First-principles data

| crystal | space group | case | experimental value | method | remark | result |
|---|---|---|---|---|---|---|
| GeSi7C8 | P3m1 | - | - | GGA-PBE | - | ε(0) 10.6 |
| Zn4SSe3 | Cc | - | - | r²SCAN | - | volume per atom 21.9 Å^3/atom |
| theta-aluminium oxide | - | - | Al2O3 (corundum (α), R-3c): formation enthalpy = -3.4612 eV/atom (298 K) | SevenNet-l3i5 (machine-learned potential) | - | formation energy -3.01 eV per atom |
| AlNbO8TaY | P2 | - | - | GGA-PBE | - | lattice constant a 4.825 Å; unit-cell edge length b 5.730 Å; lattice parameter c 5.106 Å; ρ 6.091 g/cm^3; ⟨d_NN⟩ 1.941 Å; β (conventional cell) 91.10 ° |
| TiW | Cmmm | (001) in-plane biaxial strain of -3% | - | GGA-PBEsol | without LO-TO splitting | ω_max(Γ) 252 cm-1 |
| MoSi2-type Ni2Ta | - | (100) in-plane biaxial strain of +0.75% | unstrained Ni2Ta (I4/mmm): a = 3.154, c = 7.905 Å (diffraction) | GGA-PBE | - | lattice parameter c 7.950 Å; ρ 12.39 g/cm^3; ⟨d_NN⟩ 2.602 Å; minimum distance from Ta to its nearest neighbors 2.602 Å; longest Ta bond length in the first coordination shell 2.655 Å; relative change in the (100) interplanar spacing -1.002 % |
| FeNi2O6Te | R3 | - | - | PET-OMat-S (machine-learned potential) | not the ground state | stiffness matrix element C44 72.58 GPa; Poisson's ratio ν_H in the Hill approximation 0.293; polycrystalline longitudinal sound velocity 6.435 km s⁻¹; shear sound speed (polycrystalline) 3.480 km s⁻¹; Debye temperature from elastic constants 519.6 K |
| CaHfNi4Si4 | C2/m | -1% uniaxial strain parallel to [100] | - | PET-OMat-S (machine-learned potential) | - | E(ε) − E(0) 0.738 meV per atom; uniaxial stress σ (positive in tension) -1.655 GPa |
| MgAg2In | Fm-3m | on the lattice of MgAg2Cd | - | r²SCAN | - | calculated electronic band gap 0.00 eV |
| Fe2Mn2N | Cmmm | -1.5% uniaxial strain parallel to [001] | - | DFT-LDA | - | calculated electronic band gap 0.00 eV |
| Al2AsGa2N3 | Pm | +1% uniaxial strain parallel to [100] | - | GGA-PBEsol | - | density of electronic states g(E) within roughly 0.2 eV on either side of the Fermi level 0.062 states/eV per atom; E(ε) − E(0) 0.889 meV per atom; uniaxial stress σ (positive in tension) 2.171 GPa |
| C2NbSc | R-3m | (11-20) in-plane biaxial strain of -2% | - | GGA-PBEsol | - | lattice parameter c 15.47 Å; ρ 6.025 g/cm^3; ⟨d_NN⟩ 2.194 Å; minimum distance from Sc to its nearest neighbors 2.247 Å; longest Sc bond length in the first coordination shell 2.284 Å; relative change in the (11-20) interplanar spacing 1.127 % |